With MACE-MPA-0 (machine-learned potential), we obtain for Zr2MoGe2 in P4/mbm (+3% biaxial strain in the (100) plane) a cell volume per atom of 18 Å^3/atom. Calculations on Ca3 O9 Ta1 Ti2 in P-3m1, trigonal with r²SCAN yield a cell volume per atom of 12 Å^3/atom. With HSE, we obtain for ordered LiBr0.5I0.5 in P4/mmm, tetragonal a cell volume per atom of 24 Å^3/atom. Calculations on K2CuAgHf2O6 in Amm2 with r²SCAN yield a cell volume per atom of 16 Å^3/atom. Calculations on Ba5As3 in P63/mcm (+1.5% biaxial strain in the (0001) plane) with MACE-MPA-0 (machine-learned potential) yield a cell volume per atom of 39 Å^3/atom. Calculations on Sn1 Ta1 in F-43m, cubic with LAK yield a cell volume per atom of 33 Å^3/atom. With optB88-vdW, we obtain for Nb1 Se2 Te2 Zr1 in C2/m, monoclinic a cell volume per atom of 27 Å^3/atom. Calculations on Mo1 S4 Se2 Ti2 in P3m1, trigonal with r2SCAN+rVV10 yield a cell volume per atom of 20 Å^3/atom. With PET-MAD-S 1.6 (machine-learned potential), we obtain for Au2 Nb2 Ta1 in I4/mmm, tetragonal a cell volume per atom of 18 Å^3/atom. Experimentally, unstrained TiO2 (Pnma) has a volume of 11.43 Å³/atom (diffraction). Calculations on ramsdellite-type TiO2 (uniaxial strain ∥ [001]: -1.2%) with r²SCAN yield a cell volume per atom of 11 Å^3/atom. With GGA-PBEsol, we obtain for Co4 Ge3 Mo4 Si1 in P-43m, cubic a cell volume per atom of 14 Å^3/atom. With GGA-PBEsol, we obtain for Ca4 N2 Se1 in Cmcm, orthorhombic (external pressure of 10 GPa) a cell volume per atom of 17 Å^3/atom. Calculations on Li3NbS2Se2 in Cc (Cc order with 67% unlike pairs) with HSE yield a cell volume per atom of 29 Å^3/atom. With r²SCAN, we obtain for Al1 Cd2 in Immm, orthorhombic a cell volume per atom of 20 Å^3/atom. Calculations on Ba1 O6 Sr1 Ta1 Zr1 in I-4m2, tetragonal with GGA-PBEsol yield a cell volume per atom of 14 Å^3/atom. Calculations on Au1 Hf1 Ni2 Zr1 in Cmmm, orthorhombic with BEEF-vdW yield a cell volume per atom of 17 Å^3/atom. Calculations on hexagonal Ni3In with r2SCAN+rVV10 yield a cell volume per atom of 13 Å^3/atom. With LAK, we obtain for Se1 Sn3 Te2 in P-3m1, trigonal (uniaxial strain ∥ [0001]: -0.5%) a cell volume per atom of 33 Å^3/atom. With r²SCAN, we obtain for Ba1 O6 in C2/c, monoclinic a cell volume per atom of 15 Å^3/atom. With r²SCAN, we obtain for Cu3 Mn3 Se8 in R-3m, rhombohedral (magnetic configuration: parallel) a cell volume per atom of 20 Å^3/atom. As measured, C16H8S3 (P212121) has a volume of 11.37 Å³/atom (173 K, diffraction). Calculations on C16H8S3 in P212121, orthorhombic with r2SCAN+rVV10 yield a cell volume per atom of 11 Å^3/atom. Calculations on Be1 Hg3 Se3 Te1 in Amm2, orthorhombic with GGA-PBEsol yield a cell volume per atom of 27 Å^3/atom. Calculations on Tl2Se in P-3m1 with PET-OMAD-S (machine-learned potential) yield a cell volume per atom of 31 Å^3/atom. Calculations on Cu1 Ir4 Ni1 in P3m1, trigonal with PET-OMat-S (machine-learned potential) yield a cell volume per atom of 14 Å^3/atom.